Computed values

| formula | symmetry | case | method | remark | result | experiment |
|---|---|---|---|---|---|---|
| CoPdNi4 | Cmmm | +1.5% biaxial strain in the (001) plane | PET-OMat-S (machine-learned potential) | without LO-TO splitting | top zone-centre optical mode 257 cm^-1 | - |
| Ge₂N₂O | Cmc2₁ | ε_[010] = -2%, uniaxial | r²SCAN | - | wavenumber of the lowest-lying optical phonon at the Brillouin zone centre (negative if imaginary) 143.3 cm^-1; mean clamped-ion dielectric constant 3.854; static refractive index n(0) averaged over directions 1.963 | Ge2N2O (phase not stated): refractive index = 1.8 (film, GeO2 layer nitrided by long ammonia anneal) |
| TiTa₂V₃N₆ | P3m1 | lattice fixed to that of TiTa₂Nb₃N₆ | r²SCAN | - | average nearest-neighbor distance 2.198 Å; ⟨dNN⟩ (V site, 6-fold coordination) 2.179 Å | - |
| wurtzite zinc(II) sulfide | - | sheared by +2.25% between the [0001] and [11-20] axes | GGA-PBEsol | - | wavenumber of the lowest-lying optical phonon at the Brillouin zone centre (negative if imaginary) 69.07 cm^-1; directionally averaged lattice thermal conductivity κL at room temperature 39.65 W/m-K; in-plane (⊥ c) lattice thermal conductivity at room temperature 39.07 W/m-K; lattice contribution to the c-axis thermal conductivity at room temperature 40.82 W/m-K; average κL at room temperature (isotopically pure) 44.91 W/m-K | ZnS (cubic, F-43m): thermal conductivity = 27 W/(m K) (single crystal, undoped); unstrained ZnS (F-43m): thermal conductivity = 27 W/(m K) (300 K); unstrained ZnS (wurtzite, P63mc): thermal conductivity = 27 W/(m K) (in the basal plane) |
| Sn₂Bi₂Te₂S₃ | Cm | - | AM05 | doubtful: the gap is so narrow that the bands may be inverted | reciprocal of the direction-averaged inverse hole effective mass 0.170 m_0 | - |
| PbSi3 | P3m1 | on the lattice of SnSi3 | HSE | - | electronic DOS in a window of about ±0.2 eV centered on the Fermi energy 0.081 states/eV per atom | - |
| V2Au | P-1 | - | HISS | - | V/N 14 A^3/atom | - |
| HfV₃C₄ | Pm-3m | - | GFN1-xTB (tight binding) | - | wavenumber of the lowest-lying optical phonon at the Brillouin zone centre (negative if imaginary) 104.3 cm^-1 | - |
| Hg2Mg3S5 | R3m | - | r²SCAN+D4 | - | reciprocal of the direction-averaged inverse hole effective mass 0.456 m_0 | - |
| BaSrBi2B2S8 | Cm | - | r²SCAN+D3(BJ) | - | electron effective mass 0.57 m_0 | - |
| Ag2LaPtGa | I4mm | on the lattice of Mg2LaPtGa | r²SCAN | - | electronic DOS in a window of about ±0.2 eV centered on the Fermi energy 0.440 states/eV per atom; unscreened plasma energy averaged over polarisation directions 4.056 eV; in-plane Drude plasma frequency 4.048 eV; Drude ħω_p (c-axis component) 4.073 eV; directionally averaged resistivity–mean free path product 19.41 10⁻¹⁶ Ω m²; resistivity–mean free path product in the basal plane 19.10 10⁻¹⁶ Ω m² | - |
| Sr₂ZrTiO₆ | C2/m | - | rMS-RPBEl | - | electron effective mass 0.74 m_0 | - |
| BN | F-43m | - | GGA-PBEsol | - | directionally averaged lattice thermal conductivity κL at room temperature 874.3 W/m-K; average κL at room temperature (isotopically pure) 1839 W/m-K | thermal conductivity = 7.4 W/(cm K) (zincblende) |
| VPd₂ | Immm | ε_[001] = -1.6%, uniaxial | HSE12s | - | calculated band-gap energy 0.0 eV | - |
| HfWC | P31m | - | GGA-PBEsol | without LO-TO splitting | top zone-centre optical mode 685 cm^-1 | - |
| TaIr₂Au | Immm | - | HSE | - | V/N 15 A^3/atom | - |
| HfSn2SSe5 | P3m1 | - | r²SCAN+rVV10 | - | electron effective mass 0.42 m_0 | - |
| Y₂VAsO₈ | I-4m2 | - | HSE06+BSE | - | electron–hole binding energy of the lowest direct excitonic state 1.944 eV; photon energy of the first optically allowed exciton resonance 3.505 eV; real part of the complex refractive index at 589 nm with excitonic effects 1.933 | - |
| PbCrF6 | R-3 | - | LDA+U | - | electronic DOS in a window of about ±0.2 eV centered on the Fermi energy 0.713 states/eV per atom; DOS spin polarization near EF 100 %; largest local magnetic moment (spin contribution) 2.192 μB | - |
| Ba₃Ga₂O₆ | I4/mmm | - | DFT-LDA | - | V/N 15 A^3/atom | - |
| Hg₅S₃Te₂ | I-4m2 | - | Stillinger-Weber (force field) | without LO-TO splitting | top zone-centre optical mode 340 cm^-1 | - |
| Au₄GaAl₃ | P4/mmm | lattice fixed to that of Rh₄GaAl₃ | r²SCAN | - | electronic DOS in a window of about ±0.2 eV centered on the Fermi energy 0.274 states/eV per atom | - |
| HgAlSBr | P3m1 | - | SOGGA | - | mean clamped-ion dielectric constant 6.179; static refractive index n(0) averaged over directions 2.486 | - |
| CsNaLi₂Te₂ | P4mm | - | PET-OMat-S (machine-learned potential) | without LO-TO splitting | top zone-centre optical mode 340 cm^-1 | - |
| RbAuH2I4 | I222 | on the lattice of RbAgH2I4 | MACE-MPA-0 (machine-learned potential) | - | wavenumber of the lowest-lying optical phonon at the Brillouin zone centre (negative if imaginary) -42.37 cm^-1 | - |
| Zn₃BN₃ | P4/mmm | - | HSE | - | formation energy from the elements 0.0 eV per atom | - |
| MgNbCo₂ | P4/mmm | lattice fixed to that of MgNbPt₂ | HSE | - | wavenumber of the lowest-lying optical phonon at the Brillouin zone centre (negative if imaginary) 71.59 cm^-1 | - |
| Ag₃In₃TeSe₅ | Cm | - | r²SCAN | - | formation energy from the elements -0.4 eV per atom | - |
| Sr₂MgCrO₆ | I4/m | - | OFR2 | - | calculated band-gap energy 0.3 eV | - |
| GaSnSb | P-3m1 | - | GGA-PBEsol | without LO-TO splitting | top zone-centre optical mode 238 cm^-1 | - |
| RbKCl₂ | Fm-3m | - | DFT-LDA | - | V/N 26 A^3/atom | - |
| Mg₃SeTe₂ | I-4m2 | - | PBEsol+D3 | - | calculated band-gap energy 2.2 eV | - |